RbK2Br3 (I4/m)
functional: r²SCAN+rVV10
atomic volume: 39.7 Å^3/atom

MnMo2O7 (R-3)
functional: PET-OMat
(∂P/∂T)_V at 300 K (MLIP): 0.98 MPa/K

orthorhombic CsPbBr3
functional: mBJ
calculated TB-mBJ direct–fundamental bandgap difference ΔE_g: 0.07 eV

BaLaAuSn (F-43m)
functional: PBE
density: 7.61 g cm⁻³
energy above the convex hull of competing phases: 98 meV per atom
cohesive energy per atom: 3.76 eV/atom
DOS at the Fermi level: 0.07 per eV per atom

NaBH4 (Cmc2_1)
functional: PBE
atomic volume: 10.7 Å^3/atom

LiCo(CN2)2 (C2/c)
functional: r²SCAN+rVV10
magnetic moment: 0.00 Bohr magnetons per atom

Cr3NiB6 (Amm2)
functional: r²SCAN
ΔE_f: -0.33 eV/atom

Na4Ni3MnO8 (R-3m)
functional: PBE+U
atomic volume: 10.6 Å^3/atom

FeSeI (P2_1/c)
functional: r²SCAN+rVV10
atomic volume: 30.2 Å^3/atom

LiGd4O2N3 (P3m1)
functional: r²SCAN
largest local moment: 6.91 Bohr magnetons
spontaneous magnetization: 2.21 T
energy by which FM order is favored over the best competing order: 0.0 meV per magnetic atom

KBaAs (P6_3/mmc)
functional: optB86b-vdW
ΔE_f: -0.88 eV/atom

FeNi3Be4 (Im-3m)
functional: r²SCAN
density: 6.33 g cm⁻³
energy above the convex hull of competing phases: 75 meV per atom
cohesive energy per atom: 4.54 eV/atom
DOS at the Fermi level: 0.25 per eV per atom

Fe3Si (Pm-3m), transition: Curie
functional: PBE linear response
Curie-Weiss temperature from linear response: 1308 K
energy width of the spin-wave dispersion from a linear-response (LR) calculation: 572 meV

Ag3Au5S4 (P2/m)
functional: PBEsol
density: 9.50 g cm⁻³

BiF3 (P6_3/mmc)
functional: r²SCAN
atomic volume: 12.9 Å^3/atom
measured: BiF3 (Fm-3m): volume = 12.09 Å³/atom (295 K, diffraction)

L12 Fe3Ge, transition: Curie
functional: PBE force theorem, mean field
mean-field T_C from force-theorem exchange parameters: 1320 K

zircon-type ScPO4
functional: HSE06
calculated bandgap: 6.70 eV
measured: optical gap = 7.5 eV (powder, exciton peak in VUV luminescence excitation spectrum)

BaIr4P12 (Im-3)
functional: PBE
ΔE_f: -0.67 eV/atom

Re2O(PO4)2F (C2)
functional: r²SCAN
calculated smallest valence-to-conduction band separation at the same k-point: 0.75 eV

Cs2CaBi3 (P63/mmc)
functional: PBE
density: 6.22 g cm⁻³
energy above the convex hull of competing phases: 38 meV per atom
cohesive energy per atom: 2.31 eV/atom
DOS at the Fermi level: 0.38 per eV per atom

TiV2Mn2 (P4/nmm)
functional: r²SCAN
atomic volume: 13.8 Å^3/atom

NiMn3S4 (Fmm2)
functional: r²SCAN+rVV10
exchange splitting of the conduction band minimum: 0.76 eV

La2Os2I (P6_3/mmc)
functional: r²SCAN+rVV10
density: 9.15 g cm⁻³
energy above the convex hull of competing phases: -42 meV per atom
cohesive energy per atom: 6.08 eV/atom
DOS at the Fermi level: 0.95 per eV per atom

NiBO3 (R-3), compare: mixture
functional: RPBE against the same mixture
ΔE_RPBE vs. competing-phase mixture: 56 meV per atom

CsFeO2 (Fd-3m)
functional: r²SCAN+U+rVV10
atomic volume: 19.2 Å^3/atom

AgBa2O3 (Immm)
functional: HSE06
atomic volume: 18.1 Å^3/atom

Hg2PBrCl (C2/m)
functional: r²SCAN
atomic volume: 25.0 Å^3/atom

CaFeAs2 (P4/nmm)
functional: r²SCAN
ΔE_f: -0.72 eV/atom

trirutile-type Bi2MgO6
functional: HSE06 with spin-orbit coupling
HSE06 direct–fundamental gap difference including SOC: 0.00 eV
decrease in the HSE06 bandgap on including SOC: -0.05 eV

ordered Mg0.5Cd0.5S (F-43m), wavelength: 2090
functional: crystal optics for second-harmonic generation (r²SCAN+rVV10's bands, shifted to HSE06's gap)
optical birefringence at 2090 nm: 0.000

ThNiC (P4_2/mmc)
functional: r²SCAN
rigidity modulus: 43 GPa
elastic modulus (E): 118 GPa

Rb3Pt4In3 (Cmmm)
functional: r²SCAN
magnetic moment: 0.00 Bohr magnetons per atom